Computed values

Compound  Symmetry  Case  measured  Theory  Remark  Highest optical phonon frequency at Γ [cm^-1]
δ-titanium nitride  -  uniaxially strained by -3.6% along [110]  -  PBEsol  without LO-TO splitting  576
chalcopyrite copper gallium telluride  -  -  -  PBEsol  without LO-TO splitting  205
CaGaSiH  P3m1  -  -  MACE-MPA-0 (machine-learned potential)  without LO-TO splitting  1171
HfRuPtSi2  I-4m2  -  -  PET-OMat-S (machine-learned potential)  without LO-TO splitting  558
LaCuAs2  P4/nmm  -  -  PET-OMAD-S (machine-learned potential)  without LO-TO splitting  200
HfMoC  R3m  -  -  PET-OMAD-S (machine-learned potential)  without LO-TO splitting  697
D022 NbNi3  -  -  -  PBEsol  without LO-TO splitting  245
gray tin (tin)  -  under biaxial strain of -1.5% in the (001) plane  Sn (diamond cubic (alpha-Sn), Fd-3m): highest zone-centre phonon 198 cm⁻¹ (film, 300 K, Raman spectroscopy)  PBE  without LO-TO splitting  178